Calculated properties

Within r²SCAN, orthorhombic Ag₄AlZn₂ [Cmmm, orthorhombic] is found to have a density of 8.254 g/cm³ and a mean distance to the nearest neighbour of 2.700 Å.
monoclinic potassium bisulfide [P2₁/m, monoclinic] was studied in PET-MAD-S 1.6+D3(BJ) (machine-learned potential), where its volume equals 22.3 Å³ per atom.
Within PBEsol, rhombohedral As₂Au₃H₃La₃Sb [R3, rhombohedral] is found to have a bulk modulus of 86 GPa.
Within r²SCAN, tetragonal Bi₂CsMg₂Na [P4mm, tetragonal] is found to have a formation energy of -0.56 eV per atom.
monoclinic ordered GeSe₀.₇₅S₀.₂₅ [Pm, monoclinic] was studied in rVV10, where its computed band gap equals 0.97 eV. In experiments on GeSe0.75S0.25 (alloy, Pnma), the band gap is 1.27 eV (nanostructure, diffuse reflectance).
cubic PbS₄Sr₃ [Pm-3m, cubic] was studied in MVS, where its mean electron effective mass equals 0.20 electron masses.
CuF3 [C2/m] (-1.6% biaxial strain in the (001) plane) was studied in r²SCAN+rVV10, where its computed band gap equals 1.69 eV.
ScTi5 [P-62m] (on the lattice of ScZr5) was studied in PBEsol, where its density of states within about 0.2 eV of the Fermi level equals 1.641 states/eV per atom.